Crystal  Symmetry  System  Method  Remark  Result  experiment
S4Se2Sn3  -  neutral vacant Sn site (Va_Sn) (next to 3 S and 3 Se) in a sheet, supercell of 27 atoms  HSE06@PBE  doubtful  electron affinity 4.45 eV  -
NbPdSi  Pnma, No. 62  -  DFT-PBEsol  -  lattice constant a 6.404 Å; lattice constant b 3.744 Å; lattice constant c 7.413 Å; density 8.499 g/cm³; mean distance to the nearest neighbour 2.496 Å; shortest distance between two atoms 2.406 Å  a = 6.43, b = 3.767, c = 7.444 Å (Guinier powder X-ray diffraction, on the paper's own axes)
TiNbC  P3m1  (11-20) surface, 4.6 Å film  DFT-PBEsol  -  surface energy 2.98 J/m²  -
HfO4Zr  P21/m, No. 11  (010) surface plane, 7.2 Å thick layer  HSE06@PBE  -  calculated band gap 5.44 eV  -
CNTaZr  R3m, No. 160  ε_biaxial = +4.5%, strain plane (0001)  MS2  -  density of states within about 0.4 eV of the Fermi level 0.330 states/eV per atom  -
BaCa5  C2/m  -  DFT-PBE  -  shortest distance between two atoms 3.913 Å  -
TiCrSe2  P-3m1  (11-20) surface, 3.6 Å film  DFT-PBE  doubtful: it includes the strain energy of another functional's geometry  surface energy 0.28 J/m²  -
NbS3SeW  Cm, No. 8  atomically thin sheet, 1 monolayer  DFT (LDA)  -  calculated band gap 0.00 eV  -
Mo2Se3Te  P3m1  neutral Mo vacancy (next to 3 Se and 3 Te), 24-atom cell  DFT (LDA)  -  net spin moment of the cell 0.001 μB; largest spin moment on one atom 0.000 μB  -
W4NbMoC6  Cm  -  DFT-PBEsol  -  energy of formation -0.23 eV per atom  -
C15 HfZn2  -  vanadium substitutional on Hf, sublattice concentration 1/8  DFT-PBEsol  -  lattice constant a 7.185 Å; mean distance from the doped site to its 16 nearest neighbours 2.986 Å; change in volume per atom -1.685 %  -
Si  I41/amd  neutral O interstitial, under +1% of biaxial strain in the (001) plane, 32-atom cell, from the pure elements  DFT-r2SCAN  doubtful: it includes the strain energy of another functional's geometry  defect formation energy -2.84 eV  -
Ge2N4Si  P21/m, No. 11  (010) surface plane, 7.6 Å thick layer  HSE06@PBE  -  calculated smallest direct gap 2.110 eV  -
AuCuSb2  P-3m1  -  DFT-PBEsol  -  density of states within about 0.2 eV of the Fermi level 0.423 states/eV per atom; mean Fermi velocity 8.125 10⁵ m/s  -
ZrTaC2  P4/mmm  (110) surface, 6.9 Å film  PW91  -  density of states within about 0.2 eV of the Fermi level 0.289 states/eV per atom  -
Mg2O4Sn  Pbam, No. 55  (010) surface plane, 4.9 Å thick layer  DFT-PBE  -  electron affinity 3.43 eV  -